Computed values

ZnSe (R3m, rhombohedral), under biaxial strain of +1% in the (0001) plane by PBEsol → average volume per atom 22.7 Å³/atom; vs experimental value: unstrained ZnSe (F-43m): volume = 22.76 Å³/atom (diffraction)
WS2 (P63/mmc), -2.4% biaxial strain in the (0001) plane by PBE+D3(BJ) → lowest Γ-point phonon frequency excluding acoustic modes (imaginary reported as negative) 31.41 1/cm
Bi2PbSnO6 (P4/mmm) by LDA (remark: doubtful: it includes the strain energy of another functional's geometry) → E_f -0.93 eV per atom
NbYO₄ (P-4m2, tetragonal) by PBE (remark: doubtful) → CBM effective mass 0.64 mₑ